{"formula": "alpha-quartz SiO2", "sg": "P3121", "xc": "PBE+D4", "computed band gap [eV]": 5.6, "experiment": "band gap = 9.0 eV (quartz, approximate)"}
{"formula": "SnS2 (stannic sulfide)", "sg": "#72", "xc": "rVV10", "computed band gap [eV]": 1.6, "experiment": "SnS2 (hexagonal, P-3m1): band gap = 2.22 eV (300 K)"}
{"formula": "GeWO5", "sg": "Pmma", "case": "+1.5% uniaxial strain along [100]", "xc": "LDA", "computed band gap [eV]": 0.0}
{"formula": "hexagonal Mg2Ni", "sg": "P6222", "case": "+2.4% biaxial strain in the (10-10) plane, other dimensions held", "xc": "r2SCAN", "computed band gap [eV]": 0.0}
{"formula": "Sb2Te3", "case": "sheet", "xc": "HSE06@PBE", "computed band gap [eV]": 1.1}
{"formula": "BiSbO4 (bismuth antimonate)", "sg": "#52", "case": "P = 5 GPa", "xc": "HSEsol", "computed band gap [eV]": 4.3}
{"formula": "GaSc2", "sg": "#194", "xc": "WC", "computed band gap [eV]": 0.0}
{"formula": "AlH3 (aluminium hydride)", "sg": "#167", "case": "ε_biax = -2.25% in the (10-10) plane, all other strains zero", "xc": "GW (G0W0 from PBE)", "computed band gap [eV]": 4.8, "experiment": "unstrained AlH3 (R-3c): optical gap = 3.72 eV (powder, UV-vis diffuse reflectance absorption edge)"}
{"formula": "SnSi5Ge6", "sg": "C2", "case": "+3% uniaxial strain along [010], other dimensions held", "xc": "GFN1-xTB (tight binding)", "computed band gap [eV]": 0.4}
{"formula": "M'-lutetium orthotantalate", "case": "+1% uniaxial deformation along [010]", "xc": "PBEsol", "computed band gap [eV]": 4.0}
{"formula": "LiNa5Te6", "sg": "#189", "xc": "LDA", "computed band gap [eV]": 0.0}
{"formula": "Zn13Fe", "sg": "#12", "case": "(001) in-plane biaxial strain of -0.8%", "xc": "PBEsol", "computed band gap [eV]": 0.0}